Computed values

A freestanding sheet of Sb2Se3 (antimony selenide) was studied in PBEsol, where its E_vac − E_VBM equals 5.4 eV.

Within PBE0@PBE, ordered GaP0.25As0.75 (Amm2, orthorhombic) (-3% isotropic strain within the (001) plane) is found to have a theoretical energy gap of 2.3 eV. In the lab, GaP0.25As0.75 (alloy, F-43m) shows a band gap of 1.72 eV (film, photoluminescence).

ordered ZnS0.8Se0.2 (R3m, rhombohedral) was studied in PET-OMat-S (machine-learned potential), where its E_f equals -0.8 eV per atom.

Within LDA, cubic perovskite barium ruthenate (Pm-3m, cubic) (P = 4 GPa) is found to have a minimum optical phonon frequency ω_min at the Γ point (imaginary modes negative) of 158.8 cm⁻¹.